Simulation summary

TiGeSi2O8 (space group Immm) was studied in DFT-PBEsol, where its volume per atom equals 8.9 Å³ per atom.

Within DFT-r2SCAN, zincblende AlSb is found to have a volume per atom of 29.5 Å³ per atom. As measured, it has a volume of 28.86 Å³/atom (diffraction).

Ga2ZnPt2 (space group P-3m1) was studied in DFT (LDA) (remark: doubtful: it includes the strain energy of another functional's geometry), where its formation energy equals -0.58 eV atom⁻¹.

GaAlCu2O4 (space group P-3m1) ((1+1) SL) was studied in DFT-PBEsol, where its formation energy equals -1.77 eV atom⁻¹.

ZnHgO2 (space group C222) was studied in HISS, where its theoretical VBM–CBM gap equals 0.99 eV.

NaBVO4 (space group I-4) was studied in DFT-HSE06 (remark: without LO-TO splitting), where its highest Γ-point phonon frequency equals 989 1/cm.

Within DFT-PBEsol, InP (space group I4/m) is found to have a volume per atom of 21.2 Å³ per atom. Experiment gives InP (F-43m) a volume of 25.41 Å³/atom (diffraction).

Within r2SCAN+SOC, HfGe2 (space group Cmcm) (-4.5% (010) biaxial strain) is found to have a volume per atom of 16.9 Å³ per atom. In the lab, unstrained HfGe2 (Cmcm) shows a volume of 18.03 Å³/atom (diffraction).

Zn3HgSeS3 (space group Pmm2) was studied in DFT-PBEsol, where its harmonic average of the effective mass of holes over crystal directions equals 0.247 m_e, its GH equals 27.42 GPa, its Hill-averaged Young's modulus equals 72.79 GPa, its highest phonon frequency at q = 0 for the cell used in the calculation equals 321.4 1/cm, its Poisson's ratio (Voigt–Reuss–Hill average) equals 0.327 and its aggregate compressional wave velocity VP equals 4.385 km/s.

Within r2SCAN+D3(BJ)-ATM, Rb3Sc2AlSb3H3 (space group R3) is found to have a formation energy of -0.55 eV atom⁻¹.

Within DFT-PBEsol, AlCu2Mo (space group P63/mmc) (remark: without LO-TO splitting) is found to have a highest Γ-point phonon frequency of 357 1/cm.

Fe3Si (space group Fm-3m) (-2.4% uniaxial strain along [001], other dimensions held) was studied in DFT-HSE06 (remark: doubtful; without LO-TO splitting), where its highest Γ-point phonon frequency equals 326 1/cm.